DFT results

LDA gives fcc nickel a cell volume per atom of 10 Å³ per atom. As measured, it has a volume of 10.94 Å³/atom (diffraction).
GFN1-xTB (tight binding) gives GaAl2As3 in P3m1 (-1% biaxial strain in the (11-20) plane) a cell volume per atom of 22 Å³ per atom.
PBE gives CrTiN2 in No. 123 (-2% [001] uniaxial strain) a lattice parameter a of 2.986 Å, a c of 4.099 Å, a crystallographic density Dx of 5.810 g/cm3, a mean nearest-neighbour distance of 2.049 Å, a shortest Cr–X distance (X in the first shell) of 2.049 Å and a longest Cr–neighbour distance in the first coordination sphere of 2.112 Å.
r2SCAN predicts that Sn3V2S2Se8 in No. 156 has a density of states within about 0.4 eV of the Fermi energy of 0.351 states/eV per atom, a spin polarization near the Fermi level of 73.28 % and a largest on-site spin moment of 1.508 μB.
PBEsol gives LiZnP in F-43m (+0.5% uniaxial strain along [001]) a calculated bandgap of 1.1 eV. In experiments on unstrained LiZnP (F-43m), the band gap is 2.12 eV (95 K).
PBE predicts that PbHfSb2S2 in No. 99 (remark: doubtful) has a density of states within about 0.2 eV of the Fermi energy of 0.025 states/eV per atom.
MACE-MPA-0 (machine-learned potential) gives MgZn5O6 in No. 8 ((001)-plane biaxial strain: +0.8%) an elastic strain energy of 1.025 meV/atom and a mean in-plane stress σ∥ (positive = tensile) of 1.639 GPa.
PBE+D3(BJ) gives PbSiP2 in No. 160 (external pressure of 1 GPa) a volume strain εV of -3.049 %.